Simulation summary

Within r2SCAN, La3Al9Ge2 (Immm, #71) is found to have a plasma energy ħω_p of 4.26 eV, a √⟨v_F²⟩ of 6.23 ×10⁵ m/s, an interconnect figure of merit ρλ of 18.3 ×10⁻¹⁶ Ω m², an ωp,min of 3.51 eV, a max. plasma freq. of 4.67 eV and a ρ0λ along the best axis of 16.2 ×10⁻¹⁶ Ω m².

K3Na3PbI8 (R-3m, #166) was studied in r²SCAN+rVV10, where its E_f equals -1.41 eV/atom.

Within r2SCAN, Y2Pd3AgGa4 (P-4m2) is found to have a nearest-neighbour bond length d(Pd–Ga) of 2.44 Å, a nearest-neighbour bond length d(Ag–Ga) of 2.56 Å and a nearest-neighbour bond length d(Y–Pd) of 3.15 Å.

RbK3Mg2Sn2 (Pm, #6) was studied in r2SCAN, where its electron effective mass along b equals 0.23 mₑ, its conduction-band effective mass at 3° from [10−1] equals 0.57 mₑ and its conduction-band effective mass at 4° from [101] equals 1.1 mₑ.

BaLaAs2Se6 (P21/c) was studied in r²SCAN + spin-orbit coupling, where its r2SCAN Eg w/ SOC equals 1.35 eV.

Within HSE06, TlDyP2Se6 (P2_1, #4) (remark: 4f levels left out) is found to have a calculated lowest direct bandgap of 2.34 eV, a calculated electronic band gap Eg with SOC included of 2.03 eV and a calculated min. direct gap (incl. SOC) of 2.32 eV. In the lab, TlDyP2Se6 (P21) shows a band gap of 2.03 eV (powder, diffuse reflectance).

AlCrMoO6 (P4_2nm, #102) was studied in r²SCAN+U, where its effective mass of electrons equals 2.30 mₑ.

Within r²SCAN shifted to the HSE06 gap, Y3AmS6 (P2_1/m, #11) is found to have a zero-frequency electronic refractive index of 2.78, a high-frequency dielectric constant of 7.73, an index of refraction n for 589 nm light of 2.28, a long-wavelength birefringence of 0.343, a 589 nm birefringence of 0.690 and a direct absorption onset at α = 1 μm⁻¹ of 1.23 eV.